## SnAuPdSb (#156)
DFT (PBE) results
volume: 22.4 Å³/atom

## ε-ZrH2 (I4/mmm)
DFT (r2SCAN) results
volume: 9.2 Å³/atom
experimental value: volume = 9.25 Å³/atom (diffraction)

## rock-salt SrSe (Fm-3m), -0.8% uniaxial strain along [110]
MACE-MPA-0 (machine-learned potential) results
volume: 31.1 Å³/atom
experimental value: unstrained SrSe (Fm-3m): volume = 30.23 Å³/atom (diffraction)

## Heusler Ni$_2$LiGe
DFT (PBEsol) results
volume: 11.0 Å³/atom

## ZrAu2 (I4/mmm)
DFT (PBE) results
volume: 19.1 Å³/atom

## YCu (#221)
PET-OMat-S (machine-learned potential) results
volume: 20.9 Å³/atom

## zinc-blende cadmium(II) telluride (#216)
DFT (r2SCAN) results
volume: 35.3 Å³/atom
experimental value: volume = 34.01 Å³/atom (diffraction)

## B2 RuHf (#221)
LAK results
volume: 17.5 Å³/atom
experimental value: volume = 16.77 Å³/atom (diffraction)

## AlRuTi$_2$ (#123)
DFT (PBEsol) results
volume: 14.9 Å³/atom

## tetragonal SrC2 (I4/mmm), -1% uniaxial strain along [110]
DFT (PBE) results
volume: 19.2 Å³/atom
experimental value: unstrained SrC2 (I4/mmm): volume = 19.09 Å³/atom (diffraction)

## NbTi$_2$C$_2$N (#107)
DFT (r2SCAN) results
volume: 10.3 Å³/atom

## Al$_3$NiPtRh (#99)
DFT (PBEsol) results
volume: 13.1 Å³/atom

## Al$_3$InP$_4$ (#121)
DFT (LDA) results
volume: 21.1 Å³/atom

## β′-ZnAu
revPBE results
volume: 16.5 Å³/atom
experimental value: volume = 16.23 Å³/atom (diffraction)

## Ru$_5$Mo (#187)
DFT (PBEsol) results
volume: 13.7 Å³/atom

## Ag$_3$Ta (#221)
optB86b-vdW results
volume: 17.5 Å³/atom